Calculated properties

CoPtB2 (I-4m2), in the unit cell of FeCoB2; LDA; N(E) within ~0.2 eV of EF: 0.253 states/eV per atom
RhCoBa3O6 (C2/c); PBE+U; highest spin magnetic moment among all atomic sites: 2.630 μ_B
AlScN2 (P4/mmm), -1.6% biaxial strain parallel to (110); MACE-MPA-0 (machine-learned potential); volume per atom: 10 Å³/atom
V2TiHfO8 (Pm), ε_biax = +2.4% in the (010) plane, all other strains zero; PBEsol; net magnetization: 0.2 μB per atom
In2ZnLu2Li (P-6m2); PBE; heat of formation: -0.3 eV per atom
KVAl10O17 (Cm); r2SCAN; net magnetization: 0.1 μB per atom
RhIr (Pmmm), uniaxial strain ε = -1.5% along [001]; LAK; N(E) within ~0.2 eV of EF: 1.063 states/eV per atom
MoW3Se5Te3 (Pm), sheared by +5.4% between the [010] and [001] axes; PBE+D3(BJ); calculated band gap: 0.7 eV
Ni2MnPt3Fe2 (Pmm2); PBEsol (remark: not the ground state); heat of formation: -0.2 eV per atom
Co4VTa (F-43m), uniaxial strain ε = -2.4% along [001]; CHGNet 0.3.0 (machine-learned potential); volume per atom: 12 Å³/atom
B20 CoSi (P213); PET-OMAD-S (machine-learned potential); volume per atom: 11 Å³/atom
HfIn2MgO6 (P-3m1), uniaxial strain ε = +0.75% along [11-20]; PBEsol; εs: 20
Hf2PbSrO6 (P4/mmm); vdW-DF-cx; heat of formation: -3.2 eV per atom
Cd2MnZnSe4 (Cm); PBE; volume per atom: 27 Å³/atom
SnHfSr2O6 (C2/m); PBEsol; εs: 23
B2 PtAl (Pm-3m); PBEsol (remark: without LO-TO splitting); ω_max(Γ): 226 1/cm
RbScHf2O6 (Amm2), at 7.5 GPa; r2SCAN; unit-cell edge length a: 8.061 angstrom; unit cell dimension b: 5.619 angstrom; unit-cell parameter c: 5.825 angstrom; crystallographic density Dx: 7.343 g cm⁻³; average distance from each atom to its closest neighbor: 2.076 angstrom; shortest Hf–neighbor distance in the first coordination shell: 1.997 angstrom
Bi3SbSe6, sheet, -1% uniaxial strain in its plane, at right angles to a shortest lattice vector; PBE0@PBE; ionization potential: 6.4 eV
Sn2MoS2Se4 (P-3m1), under 4.5 GPa pressure; rev-vdW-DF2; volume per atom: 21 Å³/atom
GaB2N2As (P3m1), at 7.5 GPa; LDA; N(E) within ~0.2 eV of EF: 0.045 states/eV per atom
BN (Fmm2), -3% uniaxial strain along [010], other dimensions held; r2SCAN+rVV10 (remark: without LO-TO splitting); ω_max(Γ): 1364 1/cm [experiment: unstrained BN (hexagonal, AA' stacking, P63/mmc): highest zone-centre phonon 1366 cm⁻¹ (Raman spectroscopy)]
WS3 (P4/nmm); PBE; volume per atom: 34 Å³/atom
Cd2SeS (P-4m2), ε_biax = +1.5% in the (001) plane, all other strains zero; PBE (remark: without LO-TO splitting); ω_max(Γ): 225 1/cm
GaB4P5 (Cm), ε_biax = +2.4% in the (001) plane, all other strains zero; PBEsol; calculated lowest direct band-gap energy E_dir: 0.613 eV